In$_4$NP$_3$ [Cm]
functional: r2SCAN
mean distance from the P site to its 4 nearest neighbours: 2.537 Å

SnGeBi$_2$Te$_5$ [R3m], +1.6% uniaxial strain along [1-100]
functional: r2SCAN0
calculated band gap: 0.83 eV

2H-SiC, +2.4% uniaxial strain along [1-100]
functional: rSCAN
volume: 10.5 Å³/atom
experimental value: unstrained SiC (P63mc): volume = 10.34 Å³/atom (diffraction)

NiPtAg$_2$O$_4$ [P2/m]
functional: DSH
remark: doubtful: the k-points may have missed a band edge, or a crossing of bands
calculated band gap: 2.22 eV

ilmenite-type NaNbO$_3$ [R$\bar{3}$]
functional: PBEsol+DMFT
largest lasting moment of a d shell in the paramagnet: 0.000 μB
largest instantaneous moment of a d shell: 1.363 μB

Mg$_3$BeS$_2$Se$_2$ [R3m]
functional: GW (G0W0 from HSE06)
calculated band gap: 4.53 eV

Sb3Se2 [R-3m], -3.6% biaxial strain in the (0001) plane, other dimensions held
functional: PBEsol
remark: without LO-TO splitting
top optical phonon: 186 cm-1

ZnSiAs$_2$ [R3m], at 4.5 GPa
functional: SCAN
density of states within about 0.2 eV of the Fermi level: 0.110 states/eV per atom

GeBiTe$_3$ [R$\bar{3}$], +3% uniaxial strain along [1-100]
functional: r2SCAN+D3(BJ)
volume: 34.3 Å³/atom

K$_2$ThSnSe$_2$S$_2$ [P2/m]
functional: WC
remark: doubtful
hole mass (harmonic mean over directions): 0.510 m_e

CoPtF$_6$ [R$\bar{3}$], +0.8% biaxial strain in the (10-10) plane
functional: HSE06
largest spin moment on one atom: 2.742 μB
energy relative to the unstrained cell: 0.404 meV/atom
mean in-plane stress, positive in tension: 0.618 GPa

sodalite-type Ca$_4$Al$_6$O$_{13}$
functional: rigid-ion Morse (force field)
volume: 14.6 Å³/atom
experimental value: volume = 15.12 Å³/atom (diffraction)

Fe$_2$CrCSn [P4/mmm], +3% uniaxial strain along [001], other dimensions held
functional: HSE06
calculated band gap: 0.00 eV

ScZrSnN [P63mc]
functional: WC
calculated band gap: 0.00 eV

CdBiS$_2$I [C2/m]
functional: HSE06
remark: without LO-TO splitting
top optical phonon: 311 cm-1

ScAg$_4$Al [F$\bar{4}$3m], on the lattice of ScCu4Al
functional: r2SCAN
remark: without LO-TO splitting
top optical phonon: 501 cm-1

RuAlO$_4$ [P2$_1$/c]
functional: r2SCAN
remark: doubtful
volume: 9.8 Å³/atom

SrCuGe [P-6m2]
functional: r2SCAN
resistivity from phonons at 300 K (in the basal plane): 15.33 μΩ cm
resistivity from phonons at 300 K (along c): 115.8 μΩ cm
electron-phonon coupling constant λ: 0.406
electrons' mean free path at 300 K: 6.943 nm

SbTe$_5$ [P2/m]
functional: PBEsol
volume: 31.3 Å³/atom

Ge$_3$Ga$_3$Sb$_3$Se$_2$S [P31m]
functional: vdW-DF3-opt2
energy of mixing from GeGaSbSe and GeGaSbS in the P3m1 structure: -1.279 meV/atom

HfPtPdAg [I$\bar{4}$m2]
functional: r2SCAN+rVV10
density of states within about 0.2 eV of the Fermi level: 0.332 states/eV per atom
mean Fermi velocity: 6.059 10⁵ m/s

Ga$_2$AlP$_2$As [P3m1]
functional: PBEsol
transverse speed of sound in a polycrystal: 3.443 km/s
elastic Debye temperature: 412.5 K

Zr$_3$C$_2$N [I4/mmm]
functional: SCAN
remark: doubtful: it includes the strain energy of another functional's geometry
energy of formation: -1.41 eV/atom

Ga3BP3Bi [Amm2]
functional: PBEsol
shear modulus (Hill average): 51.45 GPa
Young's modulus (Hill average): 127.3 GPa
Poisson's ratio (Hill average): 0.237
longitudinal speed of sound in a polycrystal: 5.264 km/s
transverse speed of sound in a polycrystal: 3.090 km/s